1. Al2Cu, film with its surfaces parallel to the (001) planes, about 13 Å thick ({111} on the underlying cubic axes): LDA calculated bandgap 0.00 eV
2. PdTaNbSe6 (Cm), Sb substituting for Se (site 1 of 6), 1 in 30: rVV10 near-Fermi-level density of states (DOS, window half-width ≈ 0.4 eV) 0.279 states/eV per atom
3. BaSi (barium monosilicide) (Cmcm): SCAN (remark: doubtful: it includes the strain energy of another functional's geometry) E_f -0.47 eV/atom [experimental value: formation enthalpy = -100.2 kJ/mol (powder, Knudsen effusion vapour pressures)]
4. NiSi2 (Fm-3m), (111) surface, 15.6 Å film: r2SCAN surface energy γ 1.13 J/m2
5. WMoN2 (Imm2): r2SCAN near-Fermi-level density of states (DOS, window half-width ≈ 0.4 eV) 0.534 states/eV per atom
6. Ce2O3 (dicerium trioxide), film with its surfaces parallel to the (0001) planes, about 12 Å thick, with S for the outermost O: PBEsol (remark: doubtful) near-Fermi-level density of states (DOS, window half-width ≈ 0.2 eV) 1.967 states/eV per atom
7. Nb3Co3Ni5 (Cm): PBE mean separation ⟨d⟩ between cobalt and its 12 closest neighbors 2.607 angstrom, mean separation ⟨d⟩ between nickel and its 12 closest neighbors 2.603 angstrom
8. (100) Al2B3N5 surface (C2), 12.5 Å film: HSE06@PBE calculated smallest valence-to-conduction band gap at the same k-point 5.032 eV
9. D024 Ni3Ti: PBE a-axis lattice constant 5.105 angstrom, length of lattice vector c 8.326 angstrom, calculated density 7.915 g/cm^3, average nearest-neighbour interatomic distance 2.517 angstrom, minimum interatomic distance 2.474 angstrom [experimental value: a = 5.09, c = 8.29 Å (DO24)]
10. Fe3Mn2, film with its surfaces parallel to the (001) planes, about 13 Å thick ({310} on the underlying cubic axes), with Ti for the outermost Mn: r2SCAN (remark: doubtful) near-Fermi-level density of states (DOS, window half-width ≈ 0.2 eV) 0.826 states/eV per atom, DOS spin polarization near E_F 27.09 %, largest local magnetic moment (spin contribution) 2.486 Bohr magnetons
11. NiNb2S5 (Cmcm): PET-OMat-S (machine-learned potential) (remark: doubtful: it includes the strain energy of another functional's geometry) E_f -0.86 eV/atom
12. Cd4Mg2Se3Te3 (P3m1), Ga incorporated on the Cd sublattice (site 2 of 4), 1 in 12: PBEsol (remark: doubtful: the moment doesn't fit the electron count, so bands are partly filled on this k-mesh) total spin magnetic moment of the cell 0.589 Bohr magnetons, largest local magnetic moment (spin contribution) 0.112 Bohr magnetons